Calculated properties

At the PBE+D3(BJ) level, Ag2H2PCl in Amm2 (6 GPa) shows a distance from Ag to its farthest first-shell neighbor of 2.812 Å and a relative volume change of -14.24 %.
According to PBEsol+D3(BJ), wurtzite aluminum antimonide has a cell volume per atom of 28.2 Å³/atom. As measured, AlSb (F-43m) has a volume of 28.86 Å³/atom (diffraction).
At the GLLB-SC level, NbNO in I41md (16 GPa) shows a hole effective mass (harmonic mean over directions) of 0.626 m_e.
At the PBE level, Cs2Na2PBr in P4mm shows a cell volume per atom of 36.7 Å³/atom.
According to PBEsol, Ba2SrTi3O9 in Cmmm has a formation enthalpy of -3.23 eV atom⁻¹.
At the SevenNet-0+D3(BJ) (machine-learned potential) level, NaBiZr2O6 in P4/mmm (remark: without LO-TO splitting) shows a highest Γ-point phonon frequency of 763 1/cm.
According to rev-vdW-DF2, InGaSbCl in P3m1 (at 1 GPa) has an a of 3.597 Å, a unit cell dimension c of 19.62 Å, a ρ_calc of 5.161 g/cm^3, a mean nearest-neighbour (NN) spacing of 2.739 Å, a distance from chlorine to the closest atom in its first coordination shell of 2.649 Å and a distance from Cl to its farthest first-shell neighbor of 2.820 Å.
According to r2SCAN, TaNbS5 in P1 has a formation enthalpy of -0.88 eV atom⁻¹.